Calculated properties

palladium ditelluride (PdTe2) (No. 164) by HSE06+D3(BJ) -> compression modulus 82 GPa [observed: bulk modulus = 62.9 GPa (trigonal layered CdI2-type, powder, 300 K, high-pressure XRD)]
CuInSeS (No. 81), m/n superlattice, m = 2, n = 2 by SevenNet-0 (machine-learned potential) -> compression modulus 53 GPa
Hg2SeS (No. 115), m/n superlattice, m = 2, n = 2 by PBEsol -> compression modulus 55 GPa
AlGaSe3 (No. 25), m/n superlattice, m = 1, n = 1 by PBEsol -> compression modulus 32 GPa
RbCu2Cl2I (No. 11) by SevenNet-l3i5 (machine-learned potential) (remark: doubtful: it relaxed to a cell whose proportions differ from the given one's by over 8%) -> compression modulus 12 GPa
Cr6CoRh (No. 115), m/n superlattice, m = 2, n = 2 by MACE-MPA-0 (machine-learned potential) -> compression modulus 162 GPa
YBiO3 (No. 164), m/n superlattice, m = 2, n = 2 by r2SCAN -> compression modulus 141 GPa
Mg2RuAg (No. 123) by PET-OMAD-S (machine-learned potential) -> compression modulus 101 GPa
LaScAl2O6 (No. 123), m/n superlattice, m = 1, n = 1 by PBEsol -> compression modulus 212 GPa
MoWCoNi (No. 123), m/n superlattice, m = 2, n = 2 by PBEsol -> compression modulus 277 GPa
AlGaS2Te (No. 25), m/n superlattice, m = 2, n = 2 by PBEsol -> compression modulus 28 GPa
HoOH (F-43m) by MACE-MPA-0 (machine-learned potential) -> compression modulus 139 GPa
zinc cyanamide (ZnCN2) (No. 166) by PET-MAD-S 1.6 (machine-learned potential) -> compression modulus 119 GPa
AlGaSSe2 (No. 25), m/n superlattice, m = 2, n = 2 by PET-OMat-S (machine-learned potential) -> compression modulus 27 GPa
LaCuSi (P63/mmc) by PBEsol -> compression modulus 89 GPa
Ba2Sr2SbBiO (No. 8), m/n superlattice, m = 2, n = 2 by MACE-MPA-0 (machine-learned potential) -> compression modulus 32 GPa